Crystal; Space group; System; Functional; Remark; Result; measured
Sr₂AlBiO₆; P2₁/c, #14; neutral vacancy on the O sublattice (V_O) (site 2 of 3), 40-atom supercell; GW (G₀W₀@r²SCAN); -; "theoretical widest gap near the Fermi level 2.765 eV; theoretical gap between filled and empty levels 2.765 eV"; -
CsIF₆; R3̄, #148; O-for-F substitution (O_F), 1 out of 18; DFT (PBEsol); -; "theoretical widest gap near the Fermi level 3.310 eV; theoretical gap between filled and empty levels 0.484 eV"; -
BeLa₃AlS₇; P6₃, #173; -; hybrid DFT (HSE06); -; "theoretical widest gap near the Fermi level 3.049 eV; theoretical gap between filled and empty levels 3.049 eV"; -
zircon-type ScVO₄; -; C-for-O substitution (C_O), 1 out of 24; hybrid DFT (HSE06); -; "theoretical widest gap near the Fermi level 2.569 eV; theoretical gap between filled and empty levels 2.569 eV; net spin moment of the cell 2 μB; largest spin moment on one atom 0.685 μB"; undoped ScVO4 (I41/amd): optical gap 3.49 eV (77 K, lowest band of the luminescence excitation spectrum)
Rb2PtBr2I4; I4/mmm; neutral Rb interstitial, 36-atom cell; DFT (r2SCAN); -; "theoretical widest gap near the Fermi level 0.518 eV; theoretical gap between filled and empty levels 0.000 eV"; -
Rb₂ReBr₆; Fm3̄m, #225; neutral vacancy on the Br sublattice (V_Br), 36-atom supercell; hybrid DFT (HSE06); "not the ground state; doubtful"; "theoretical widest gap near the Fermi level 1.555 eV; theoretical gap between filled and empty levels 1.555 eV; net spin moment of the cell 1 μB; largest spin moment on one atom 3.359 μB"; -
AgC2N2H4S; P-1; -; hybrid DFT (HSE06); -; "theoretical widest gap near the Fermi level 4.146 eV; theoretical gap between filled and empty levels 4.146 eV"; -
Pb₂Cd₂SSe₃; P1, #1; neutral vacancy on the Cd sublattice (V_Cd) (next to 2 S and 2 Se), 32-atom supercell; r²SCAN0; -; "theoretical widest gap near the Fermi level 1.944 eV; theoretical gap between filled and empty levels 1.944 eV"; -
Mg₂Cd₃S₄Se; R3m, #160; -; DD-r²SCANH; -; "theoretical widest gap near the Fermi level 2.846 eV; theoretical gap between filled and empty levels 2.846 eV"; -
MgZnMo₂N₄; P3̄m1, #164; O-for-N substitution (O_N) (next to 3 Mg and 3 Mo), 1 out of 16; hybrid DFT (HSE06); -; "theoretical widest gap near the Fermi level 1.049 eV; theoretical gap between filled and empty levels 0.000 eV"; -
BiN₉; P1̄, #2; -; DFT-LDA; -; "theoretical widest gap near the Fermi level 2.144 eV; theoretical gap between filled and empty levels 2.144 eV"; -
A-type Y₂O₃; P3̄m1, #164; -; DD-RSH-CAM; -; "theoretical widest gap near the Fermi level 7.124 eV; theoretical gap between filled and empty levels 7.124 eV"; Y2O3 (Ia-3): optical gap 5.61 eV (polycrystal, Tauc analysis of the UV absorption edge)
ZnO; Pm-3n; neutral O interstitial, 24-atom cell; hybrid DFT (HSE06); -; "theoretical widest gap near the Fermi level 2.873 eV; theoretical gap between filled and empty levels 2.873 eV"; undoped ZnO (hexagonal): band gap 3.3 eV (4 K, direct)
4H-SiC; P6₃mc, #186; -; hybrid DFT (HSE06); -; "theoretical widest gap near the Fermi level 3.166 eV; theoretical gap between filled and empty levels 3.166 eV"; band gap 3.26 eV (4H polytype)
wurtz-stannite Ag₂CdGeS₄; -; C-for-Ge substitution (C_Ge), 1 out of 4; LC-ωPBE; -; "theoretical widest gap near the Fermi level 6.929 eV; theoretical gap between filled and empty levels 6.929 eV"; undoped Ag2CdGeS4 (orthorhombic): band gap 2.32 eV
BaCoSO; P21/m; -; BEEF-vdW; -; "theoretical widest gap near the Fermi level 0.600 eV; theoretical gap between filled and empty levels 0.600 eV"; BaCoSO (Cmcm): band gap 1.3 eV (single crystal, 295 K, optical conductivity from reflectance)
Mg2PdO4; Cmmm; Pt substituting for Pd, 1 in 4; OFR2; -; "theoretical widest gap near the Fermi level 1.564 eV; theoretical gap between filled and empty levels 1.564 eV"; -
GeTe; -; neutral vacancy on the Ge sublattice (V_Ge) in a sheet, 32-atom supercell; hybrid DFT (HSE06); -; "theoretical widest gap near the Fermi level 1.909 eV; theoretical gap between filled and empty levels 0.000 eV"; -
K₂TiS₃; C2/c, #15; -; B3PW91; -; "theoretical widest gap near the Fermi level 2.536 eV; theoretical gap between filled and empty levels 2.536 eV"; -
SrCaSn₂Te₄; P2/m, #10; neutral vacancy on the Te sublattice (V_Te) (next to 2 Ca, 3 Sn and 1 Sr), 32-atom supercell; hybrid DFT (HSE06); -; "theoretical widest gap near the Fermi level 1.138 eV; theoretical gap between filled and empty levels 1.138 eV"; -
TlGe₃SbTe₅; Cm, #8; -; hybrid DFT (HSE06); -; "theoretical widest gap near the Fermi level 0.700 eV; theoretical gap between filled and empty levels 0.700 eV"; -
PbSn₄S₅; I4, #79; -; hybrid DFT (HSE06); -; "theoretical widest gap near the Fermi level 0.580 eV; theoretical gap between filled and empty levels 0.580 eV"; -
Sn6SiO8; I-4m2; Se substituting for Sn, 1 in 12; PBE0; -; "theoretical widest gap near the Fermi level 2.455 eV; theoretical gap between filled and empty levels 2.455 eV"; -
Ga₃Al₃P₄As₂; Cm, #8; neutral Ga-on-As antisite (Ga_As) (site 2 of 2), 36-atom supercell; r²SCAN+D3(BJ)-ATM; doubtful: the moment doesn't fit the electron count, so bands are partly filled on this k-mesh; "theoretical widest gap near the Fermi level 0.771 eV; theoretical gap between filled and empty levels 0.000 eV"; -